ZnCd3Se4 (Cm) by PET-OMAD-S (machine-learned potential) → polycrystalline shear modulus in the Voigt-Reuss-Hill approximation 16.53 GPa, VRH-averaged elastic modulus E 44.93 GPa, frequency of the highest optical mode at Γ in the computed cell 195.6 cm^-1, ΔE_mix vs. P63mc CdSe and P63mc ZnSe 12.74 meV/atom, Hill-averaged Poisson ratio 0.359, aggregate compressional wave velocity VP 3.662 km/s
LaAg₃B₂ (#191) by PET-MAD-S 1.6 (machine-learned potential) → polycrystalline shear modulus in the Voigt-Reuss-Hill approximation 41.38 GPa, VRH-averaged elastic modulus E 110.5 GPa, C11 159.9 GPa, C12 89.40 GPa, C13 91.49 GPa, C33 139.9 GPa
zincblende zinc oxide, +1.5% isotropic strain within the (001) plane by DFT (PBEsol) → polycrystalline shear modulus in the Voigt-Reuss-Hill approximation 39.32 GPa, VRH-averaged elastic modulus E 108.0 GPa, strain energy Es 1.284 meV/atom, mean in-plane normal stress in the tension-positive convention 1.414 GPa, Hill-averaged Poisson ratio 0.374 [experimental value: unstrained ZnO (P63mc): Young's modulus = 120 GPa (303 K); unstrained ZnO (hexagonal, P63mc): Poisson's ratio = 0.358 (polycrystal, 293 K); unstrained ZnO (zincite, P63mc): shear modulus = 44.2 GPa (polycrystal, 298 K, 99% dense, ultrasonic interferometry)]
Cs2SnBr5Cl (I4mm) by DFT (PBEsol) → polycrystalline shear modulus in the Voigt-Reuss-Hill approximation 6.20 GPa, VRH-averaged elastic modulus E 15.67 GPa, frequency of the highest optical mode at Γ in the computed cell 268.9 cm^-1, ΔE_mix vs. Fm3̄m Cs₂SnCl₆ and Fm3̄m Cs₂SnBr₆ 2.128 meV/atom, Hill-averaged Poisson ratio 0.264, aggregate compressional wave velocity VP 2.099 km/s
TiNbC (#156) by PET-OMAD-S (machine-learned potential) (remark: doubtful: the cell is unstable against strain in DFT) → polycrystalline shear modulus in the Voigt-Reuss-Hill approximation 71.25 GPa, VRH-averaged elastic modulus E 186.6 GPa, C11 344.3 GPa, C12 84.97 GPa, C13 83.55 GPa, C33 282.9 GPa
collapsed tetragonal Ca122 (#139) by PET-OMAD-S (machine-learned potential) → polycrystalline shear modulus in the Voigt-Reuss-Hill approximation 62.09 GPa, VRH-averaged elastic modulus E 153.1 GPa, C11 205.2 GPa, C12 57.58 GPa, C13 59.00 GPa, C33 123.1 GPa
ZrTaCN (P4/mmm) by MACE-MPA-0 (machine-learned potential) → polycrystalline shear modulus in the Voigt-Reuss-Hill approximation 156.5 GPa, VRH-averaged elastic modulus E 400.8 GPa, C11 536.9 GPa, C12 242.9 GPa, C13 161.9 GPa, C33 534.8 GPa
cubic BaF2 (Fm-3m) by DFT (PBEsol) → polycrystalline shear modulus in the Voigt-Reuss-Hill approximation 25.94 GPa, VRH-averaged elastic modulus E 68.36 GPa, C11 96.64 GPa, C12 45.59 GPa, C44 26.21 GPa [experimental value: shear modulus = 25.1 GPa (fluorite), Young's modulus = 65.6 GPa (295 K, Hill average of single-crystal elastic constants), C11 = 90.1 GPa (fluorite, single crystal), C12 = 41.57 GPa (single crystal, 298 K), C44 = 24.9 GPa (fluorite, single crystal)]
B2 PdBe (Pm-3m) by PET-OMAD-S (machine-learned potential) → polycrystalline shear modulus in the Voigt-Reuss-Hill approximation 66.63 GPa, VRH-averaged elastic modulus E 177.3 GPa, C11 239.0 GPa, C12 142.2 GPa, C44 82.56 GPa, Hill-averaged Poisson ratio 0.331
marcasite-type FeSe2 (Pnnm) by DFT (PBEsol) → polycrystalline shear modulus in the Voigt-Reuss-Hill approximation 102.9 GPa, VRH-averaged elastic modulus E 247.6 GPa, frequency of the highest optical mode at Γ in the computed cell 326.7 cm^-1, Hill-averaged Poisson ratio 0.203, aggregate compressional wave velocity VP 6.096 km/s, transverse elastic wave velocity in the polycrystal 3.720 km/s
Ca₂AsI (#166) by PET-OMAD-S (machine-learned potential) → polycrystalline shear modulus in the Voigt-Reuss-Hill approximation 19.46 GPa, VRH-averaged elastic modulus E 47.95 GPa, frequency of the highest optical mode at Γ in the computed cell 220.1 cm^-1, Hill-averaged Poisson ratio 0.232, aggregate compressional wave velocity VP 3.766 km/s, transverse elastic wave velocity in the polycrystal 2.225 km/s
rocksalt tin telluride by DFT (PBE) → polycrystalline shear modulus in the Voigt-Reuss-Hill approximation 27.58 GPa, VRH-averaged elastic modulus E 67.56 GPa, C11 116.5 GPa, C12 3.14 GPa, C44 16.25 GPa, Hill-averaged Poisson ratio 0.225 [experimental value: shear modulus = 20.8 GPa (isotropic average of measured elastic constants), Young's modulus = 51.2 GPa (ultrasonic pulse echo), C11 = 112.5 GPa (298 K), C12 = 2.1 GPa (298 K), C44 = 11.33 GPa (rock salt, 300 K), Poisson's ratio = 0.3 (ultrasonic pulse echo)]
B2 CuY by PET-OMAD-S (machine-learned potential) → polycrystalline shear modulus in the Voigt-Reuss-Hill approximation 33.67 GPa, VRH-averaged elastic modulus E 87.45 GPa, C11 111.9 GPa, C12 52.62 GPa, C44 36.68 GPa, Hill-averaged Poisson ratio 0.299 [experimental value: C11 = 113.4 GPa (300 K, experiment quoted from Morris et al. 2004), C12 = 48.4 GPa (300 K, experiment quoted from Morris et al. 2004), C44 = 32.3 GPa (300 K, experiment quoted from Morris et al. 2004), Poisson's ratio = 0.3 (from measured elastic constants)]
hcp Hf (P63/mmc), at 4.5 GPa by PET-OMAD-S (machine-learned potential) → polycrystalline shear modulus in the Voigt-Reuss-Hill approximation 48.21 GPa, VRH-averaged elastic modulus E 126.3 GPa, C11 173.0 GPa, C12 74.13 GPa, C13 75.97 GPa, C33 200.8 GPa [experimental value: Hf (P63/mmc) at ambient pressure: shear modulus = 56 GPa (293 K), C11 = 181.1 GPa (single crystal, 300 K), C12 = 77.2 GPa (single crystal, 298 K), C13 = 66.1 GPa (single crystal, 298 K); Hf (hcp, P63/mmc) at ambient pressure: Young's modulus = 138 GPa (294 K); Hf (α, hcp, P63/mmc) at ambient pressure: C33 = 196.9 GPa (single crystal, 298 K, adiabatic)]
KH (potassium hydride) (#225) by DFT (PBE) → polycrystalline shear modulus in the Voigt-Reuss-Hill approximation 10.92 GPa, VRH-averaged elastic modulus E 26.17 GPa, C11 30.25 GPa, C12 6.58 GPa, C44 10.34 GPa
TiNbN₂ (#187) by PET-OMat-S (machine-learned potential) → polycrystalline shear modulus in the Voigt-Reuss-Hill approximation 186.6 GPa, VRH-averaged elastic modulus E 458.2 GPa, C11 529.1 GPa, C12 151.5 GPa, C13 121.0 GPa, C33 695.4 GPa
ScNi₂Si₂ (#69) by PET-OMAD-S (machine-learned potential) → polycrystalline shear modulus in the Voigt-Reuss-Hill approximation 56.21 GPa, VRH-averaged elastic modulus E 149.6 GPa, Hill-averaged Poisson ratio 0.331, aggregate compressional wave velocity VP 6.444 km/s, transverse elastic wave velocity in the polycrystal 3.240 km/s, elastic Debye temperature θD 453.7 K
Nb3V (Fm-3m) by PET-OMAD-S (machine-learned potential) → polycrystalline shear modulus in the Voigt-Reuss-Hill approximation 17.66 GPa, VRH-averaged elastic modulus E 50.96 GPa, frequency of the highest optical mode at Γ in the computed cell 233.9 cm^-1, mixing energy relative to V and Nb in the Im3̄m structure 46.77 meV/atom, Hill-averaged Poisson ratio 0.443, aggregate compressional wave velocity VP 4.545 km/s
Hf₂ZrC₂N (#164) by SevenNet-l3i5 (machine-learned potential) → polycrystalline shear modulus in the Voigt-Reuss-Hill approximation 139.5 GPa, VRH-averaged elastic modulus E 349.2 GPa, C11 422.6 GPa, C12 147.5 GPa, C13 142.4 GPa, C33 404.3 GPa
ordered Mg₂Sn₀.₅Ge₀.₅ (#123) by PET-OMAD-S (machine-learned potential) → polycrystalline shear modulus in the Voigt-Reuss-Hill approximation 28.24 GPa, VRH-averaged elastic modulus E 69.99 GPa, frequency of the highest optical mode at Γ in the computed cell 293.6 cm^-1, ΔE_mix vs. Fm3̄m Mg₂Ge and Fm3̄m Mg₂Sn 14.28 meV/atom, Hill-averaged Poisson ratio 0.239, aggregate compressional wave velocity VP 4.920 km/s
InAl₃N₂As₂ (#115) by DFT (PBEsol) → polycrystalline shear modulus in the Voigt-Reuss-Hill approximation 49.52 GPa, VRH-averaged elastic modulus E 129.2 GPa, C11 189.4 GPa, C12 87.95 GPa, C13 76.65 GPa, C33 142.7 GPa
HfMoSi (#156) by PET-MAD-S 1.6 (machine-learned potential) → polycrystalline shear modulus in the Voigt-Reuss-Hill approximation 54.93 GPa, VRH-averaged elastic modulus E 146.3 GPa, C11 202.8 GPa, C12 80.61 GPa, C13 130.4 GPa, C33 247.8 GPa
BaAuAs (P63/mmc) by PET-OMAD-S (machine-learned potential) → polycrystalline shear modulus in the Voigt-Reuss-Hill approximation 31.08 GPa, VRH-averaged elastic modulus E 78.83 GPa, C11 120.5 GPa, C12 43.30 GPa, C13 33.87 GPa, C33 69.40 GPa
CaSe (calcium selenide) (#194) by DFT (PBEsol) → polycrystalline shear modulus in the Voigt-Reuss-Hill approximation 11.39 GPa, VRH-averaged elastic modulus E 31.21 GPa, Hill-averaged Poisson ratio 0.370